First-principles data

CrK2O4 (Cmcm), on the lattice of Ag2CrO4 | PBEsol (remark: without LO-TO splitting) | highest-frequency Γ mode without LO–TO splitting 1063 1/cm
Ga2InYO6 (P-3m1) | PBEsol (remark: without LO-TO splitting) | highest-frequency Γ mode without LO–TO splitting 677 1/cm
B2PN (P-4m2) | MACE-MPA-0 (machine-learned potential) (remark: doubtful: it relaxed to a cell whose proportions differ from the given one's by over 8%; without LO-TO splitting) | highest-frequency Γ mode without LO–TO splitting 607 1/cm
Al2PAs (P-4m2) | PBEsol (remark: without LO-TO splitting) | highest-frequency Γ mode without LO–TO splitting 413 1/cm
Cs2GeBrI5 (I4mm), on the lattice of Cs2SnBrI5 | LDA (remark: without LO-TO splitting) | highest-frequency Γ mode without LO–TO splitting 188 1/cm
WS2 (P63/mmc), on the lattice of WSe2 | rev-vdW-DF2 (remark: without LO-TO splitting) | highest-frequency Γ mode without LO–TO splitting 404 1/cm [observed: unstrained WS2 (P63/mmc): highest zone-centre phonon = 438.3 cm⁻¹ (powder, 300 K, infrared reflectance)]
PbO, freestanding sheet | PBEsol (remark: without LO-TO splitting) | highest-frequency Γ mode without LO–TO splitting 516 1/cm
zinc-blende Si0.5Ge0.5 | MS2 (remark: without LO-TO splitting) | highest-frequency Γ mode without LO–TO splitting 426 1/cm [observed: Si0.5Ge0.5 (diamond-type random alloy, Fd-3m): highest zone-centre phonon = 490 cm⁻¹ (film, 300 K, Raman scattering)]